Simulation summary

the (110) cubic AlFeCrW surface (space group F-43m, cubic) (film thickness 6.2 Å) was studied in HSEsol, where its calculated E_gap equals 0.00 eV.

the (010) triclinic Pd13Si2 surface (space group P-1, triclinic) (film thickness 12.0 Å) was studied in DFT-r2SCAN, where its calculated E_gap equals 0.00 eV.

Within DFT-HSE06, the (110) surface of VRu2Zn (space group Fm-3m) (8.4 Å film) is found to have a calculated E_gap of 0.00 eV.

Within r2SCAN+D3(BJ), the (100) tetragonal Y3Ge2 surface (space group P4/mbm, tetragonal) (film thickness 11.3 Å) is found to have a calculated E_gap of 0.00 eV.

the (11-20) trigonal BiCoTlCl6 surface (space group P312, trigonal) (film thickness 6.7 Å) was studied in HISS, where its calculated E_gap equals 5.00 eV.

tetragonal AgEuSeF (space group P4/nmm, tetragonal) was studied in HISS (remark: doubtful), where its calculated E_gap equals 1.84 eV. Experimentally, AgEuSeF (P4/nmm) has a band gap of 2.11 eV (powder, diffuse reflectance spectroscopy).

Within DFT-r2SCAN, the (110) cubic IrCrVSi surface (space group F-43m, cubic) (film thickness 4.1 Å) (remark: doubtful) is found to have a calculated E_gap of 0.00 eV.

Within vdW-DF2, tetragonal Pd2ZrHfGe4 (space group P4mm, tetragonal) is found to have a calculated E_gap of 0.00 eV.

The (11-20) surface of ScCu4P2 (space group R-3m) (5.9 Å film) was studied in HSEsol, where its calculated E_gap equals 0.00 eV.

Within DFT-HSE06, the (100) tetragonal Sn2ZnPdSr surface (space group P4/nmm, tetragonal) (film thickness 4.5 Å) is found to have a calculated E_gap of 0.00 eV.

Within r2SCAN+rVV10, the (001) surface of CaGaAl2 (space group Pnma) (16.9 Å film) is found to have a calculated E_gap of 0.00 eV.

Within DFT-HSE06, the (11-20) trigonal Ga2Pt2ScSr surface (space group P-3m1, trigonal) (film thickness 8.8 Å) is found to have a calculated E_gap of 0.00 eV.

Within HISS, monoclinic lutetium monosilicide (space group P2_1/m, monoclinic) is found to have a calculated E_gap of 0.00 eV. Experiment gives LuSi (Cmcm) a band gap of 0 eV (metallic, no gap).

In6AlGaSe6S2 (space group P1) was studied in HSE06+D3, where its calculated E_gap equals 1.60 eV.

Within TASK, the (010) orthorhombic Na5RbAs2 surface (space group Immm, orthorhombic) (film thickness 4.5 Å) is found to have a calculated E_gap of 1.29 eV.

Within DFT-HSE06, the (001) orthorhombic NiMoB2 surface (space group Pnma, orthorhombic) (film thickness 13.4 Å) is found to have a calculated E_gap of 0.00 eV.

Within EV93, the (100) surface of BaScSn (space group P4/nmm) (12.4 Å film) is found to have a calculated E_gap of 0.00 eV.

Within HSE06+D3(BJ), a sheet of monoclinic Zr3S2Se4 (space group C2/m, monoclinic) (1L nanosheet) is found to have a calculated E_gap of 1.34 eV.

Sc3BiSe6 (space group P21/m) was studied in DFT-HSE06, where its calculated E_gap equals 1.94 eV.

LaInPo2 (space group Amm2) was studied in HISS+SOC, where its calculated E_gap equals 0.31 eV.

Within DFT-r2SCAN, ScAu5 (space group P-62m) is found to have a calculated E_gap of 0.00 eV.

orthorhombic Zn5Pd6Mg (space group Cmmm, orthorhombic) was studied in DFT-HSE06, where its calculated E_gap equals 0.00 eV.

rhombohedral SnSbSe3 (space group R-3, rhombohedral) was studied in EV93, where its calculated E_gap equals 0.16 eV.

monoclinic Ga10InAlP8As4 (space group Cm, monoclinic) was studied in DFT-HSE06, where its calculated E_gap equals 1.99 eV.